Calculated properties

* ZrTa3C3As2 (P2/m), (001) surface, slab: large: BEEF-vdW, on RPBE's structures CO adsorption energy (BEEF-vdW) -0.07 eV
* BaAg7FeV7F48 (Cm): r²SCAN (remark: the magnetic order is undecided) magnetization M 0.06 μ_B/atom
* K$_{2}$H$_{2}$C(CO$_{3}$) (Cmcm, orthorhombic): HSE06 calculated energy band gap 5.15 eV
* MgHfO$_{3}$ (magnesium hafnium oxide) (R$\bar{3}$, rhombohedral): HSE06 calculated smallest direct gap 6.78 eV, calculated energy gap including spin-orbit interaction 6.72 eV
* Ca$_{2}$IrO$_{4}$ (calcium iridium oxide) (P$\bar{6}$2m, hexagonal): r²SCAN equilibrium crystal shape (ECS) elongation 1.35, ECS flatness 1, relative area of the most exposed facet family in the Wulff construction 55 %, weighted surface energy of the Wulff shape 1.18 J m⁻², ΔE$_{f}$ (5 nm particle) -2.131 eV/atom, Wulff shape sphericity Ψ 0.93
* Ta$_{2}$VO$_{15}$As$_{3}$ (P2/c, monoclinic): r2SCAN+D4 shear elastic modulus 62 GPa, Young's modulus E 145 GPa
* Cs$_{2}$HfO$_{3}$ (cesium hafnium oxide) (Cmcm, orthorhombic): r²SCAN ρ 6.33 g/cm3, energy above the convex hull of competing phases -71 meV per atom, cohesive energy (E$_{coh}$) 5.40 eV/atom
* Fr2O (Fm-3m): HSE06 calculated smallest direct gap 2.78 eV, calculated energy gap including spin-orbit interaction 1.89 eV
* BaSrScO3Cl (P-421m): HSE06 calculated smallest direct gap 5.26 eV, calculated energy gap including spin-orbit interaction 5.26 eV
* Li$_{2}$Sc$_{2}$Hf$_{2}$N$_{5}$ (lithium scandium hafnium nitride) (P$\bar{3}$m1, trigonal): r²SCAN shear elastic modulus 152 GPa, Young's modulus E 357 GPa
* In$_{2}$Mg$_{2}$SeS$_{4}$ (P$\bar{3}$m1, trigonal), (0001)-oriented surface: r2SCAN+rVV10 surface energy per unit area 0.13 J m⁻²
* Ti-Cd compound TiCd$_{3}$ (P$\bar{6}$m2, hexagonal), (10$\bar{1}$1)-oriented surface: r2SCAN+rVV10 surface energy per unit area 1.10 J m⁻²
* Ba-Sr-Sn compound BaSrSn (Pnma, orthorhombic): PBEsol formation energy -0.67 eV/atom
* Ga$_{20}$Y$_{11}$AsO$_{48}$ (P1, triclinic): r2SCANh V/N 11.5 Å³ per atom
* CaSn(PO4)2 (C2/m): r²SCAN calculated energy band gap 4.36 eV
* Y$_{2}$AlSi (yttrium aluminum silicide) (P2$_{1}$/m, monoclinic), (10$\bar{1}$)-oriented surface: PBEsol surface energy per unit area 0.99 J m⁻²
* YGa3Te6 (P-31c), (10-10) surface: r2SCAN+rVV10 (remark: may be polar) surface energy per unit area 0.36 J m⁻²
* Zr32BC24N7 (P4/mmm): r²SCAN Young's modulus E 430 GPa
* Ni$_{10}$Ge$_{2}$BTe$_{3}$ (Amm2, orthorhombic): r²SCAN (remark: the magnetic order is undecided) maximum magnetic moment on an individual atom 0.27 Bohr magnetons, μ$_{0M}$ 0.04 T, magnitude of the spin polarisation of the Fermi-level density of states 17 %, energy advantage of parallel spin alignment over the best alternative arrangement 0.0 meV per magnetic atom
* NaTaN2 (R3), interstitial He: r²SCAN E$_{bind}$ (single He interstitial) -0.05 eV, volume occupied by a single inserted He atom 0.2 Å³, change in total cell magnetisation on addition of one helium atom 0.00 Bohr magnetons
* Tl2Ti5O11 (P21/m), (100) surface: r2SCAN+U+rVV10 surface energy per unit area 0.09 J m⁻²
* Th$_{2}$KTe$_{2}$Se (P$\bar{3}$m1, trigonal): r²SCAN V/N 33.0 Å³ per atom
* alpha-PbO2 (Pbcn): r2SCAN+rVV10 V/N 13.5 Å³ per atom [observed: volume = 13.49 Å³/atom (diffraction)]
* TlTm$_{3}$V$_{4}$O$_{16}$ (thallium thulium vanadium oxide) (P$\bar{4}$m2, tetragonal): HSE06 (remark: 4f levels left out) calculated energy gap including spin-orbit interaction 3.69 eV
* Tl2Mg7Hg7Cd16S32 (P-42m): HSEsol calculated energy band gap 0.47 eV
* Cs2Ga2Te5 (C2/c): r2SCAN+rVV10 V/N 40.4 Å³ per atom
* delta-Al$_{3}$Pd$_{2}$ (P$\bar{3}$m1, trigonal): r2SCAN+rVV10 B$_{0}$ 144 GPa
* PdCd$_{7}$Cl$_{12}$F$_{6}$ (P312, trigonal): HSE06+D3 formation energy -1.48 eV/atom
* HfIrGe (Pnma), (100) surface: r²SCAN E$_{vac}$ − E$_{F}$ 3.20 eV
* ScNi4Ge (Cccm), (110) surface: RPBE RPBE molecular adsorption energy of N$_{2}$ -1.52 eV
* In$_{4}$Ga$_{3}$O$_{13}$As (R$\bar{3}$, rhombohedral): r2SCAN+rVV10 ρ 6.59 g/cm3, energy above the convex hull of competing phases 80 meV per atom, cohesive energy (E$_{coh}$) 4.70 eV/atom
* Y-Th-Co compound YThCo$_{10}$ (Cmmm, orthorhombic): r²SCAN ρ 8.94 g/cm3, energy above the convex hull of competing phases 21 meV per atom, cohesive energy (E$_{coh}$) 4.84 eV/atom, DOS(E$_{F}$) 0.77 per eV per atom